DFT results

beta-Ag2Te (space group P21/c), -3% biaxial strain in the (010) plane | DFT (r2SCAN) | volume per atom: 22.5 A^3/atom [measured: unstrained Ag2Te (P21/c): volume 22.56 Å³/atom (297 K, diffraction)]
Ag1 Br6 In1 Rb2 (space group Fm-3m), +2.4% isotropic strain within the (001) plane | DFT-PBEsol | volume per atom: 33.0 A^3/atom
Ga7 Mn5 Tm1 (space group Imm2) | DFT-PBE | volume per atom: 14.9 A^3/atom
Li5HfNAs2 (space group P4/mmm) | TPSS | volume per atom: 15.1 A^3/atom
Hf1 N6 Ti5 (space group P-1) | GFN1-xTB (tight binding) | volume per atom: 9.3 A^3/atom
KYMo2O6 (space group P4/mmm) | MACE-MPA-0 (machine-learned potential) | volume per atom: 13.2 A^3/atom
Mo1 S2 Se2 Ta1 (space group P-6m2), +3% [1-100] uniaxial strain | PBE+D3(BJ) | volume per atom: 19.6 A^3/atom
Hf4CdSnC2 (space group P-6m2) | SevenNet-l3i5 (machine-learned potential) | volume per atom: 17.8 A^3/atom
magnesium sulfide (space group P63mc) | DFT-PBE | volume per atom: 23.1 A^3/atom [measured: MgS (Fm-3m): volume 17.61 Å³/atom (diffraction)]
C2 Ge1 Sn2 (space group R3m) | DFT (LDA) | volume per atom: 16.7 A^3/atom
Co2 Ge1 Ni6 Si3 (space group P3m1), under 5 GPa | DFT-PBEsol | volume per atom: 10.5 A^3/atom
Ba3 Cl4 O2 Sr1 (space group Cm) | DFT-PBE | volume per atom: 29.3 A^3/atom
N3 Ti2 Zr1 (space group P-3m1) | DFT-PBEsol | volume per atom: 10.1 A^3/atom
Al1 Ga2 In1 O6 (space group Cm), under 3 GPa | RPBE | volume per atom: 11.6 A^3/atom
alpha-lithium aluminate, +2.4% isotropic strain within the (0001) plane | PBEsol+D3 | volume per atom: 8.3 A^3/atom [measured: unstrained LiAlO2 (P41212): volume 10.43 Å³/atom (345 K, diffraction)]
HfSiO4 (space group Cmmm) | DFT-PBE | volume per atom: 10.4 A^3/atom [measured: HfSiO4 (I41/amd): volume 10.73 Å³/atom (diffraction)]
Mo1 N2 Ti1 (space group P-6m2), under 6 GPa | PET-OMat-S (machine-learned potential) | volume per atom: 9.7 A^3/atom
CoAlNi (space group P3m1) | EAM (force field) (remark: doubtful: it relaxed to a cell whose proportions differ from the given one's by over 8%) | volume per atom: 12.6 A^3/atom
rutile GeO2 (space group P42/mnm) | DFT-PBE | volume per atom: 9.9 A^3/atom [measured: volume 9.26 Å³/atom (diffraction)]
As2 Pd1 S6 (space group C2/m) | rev-vdW-DF2 | volume per atom: 19.8 A^3/atom
YAlN2 (space group P3m1) | DFT-PBE | volume per atom: 14.4 A^3/atom
Nb1 P4 Ta3 (space group P3m1) | DFT (r2SCAN) | volume per atom: 19.7 A^3/atom
hexagonal diamond tin (space group P63/mmc) | MACE-MPA-0 (machine-learned potential) | volume per atom: 35.6 A^3/atom [measured: Sn (I41/amd): volume 27.05 Å³/atom (diffraction)]
Cd2 Mn2 Se1 Te3 (space group Cm) | DFT-PBEsol | volume per atom: 30.5 A^3/atom